Simulation summary

- Pb6SeS5 in P-62m, hexagonal: hybrid DFT (HSE06) calculated band gap 0.31 eV
- Ga3Al2P5 in C2, (100) surface, 8.6 Å film: HISS calculated band gap 2.06 eV
- Rb2CuCl2Br2 in Cmce, orthorhombic: hybrid DFT (HSE06) calculated band gap 2.37 eV; vs experiment: optical gap 1.88 eV (powder, called the band gap by the source)
- In5GaAs2Sb4 in C2, (100) surface, 20.1 Å film: BEEF-vdW calculated band gap 0.00 eV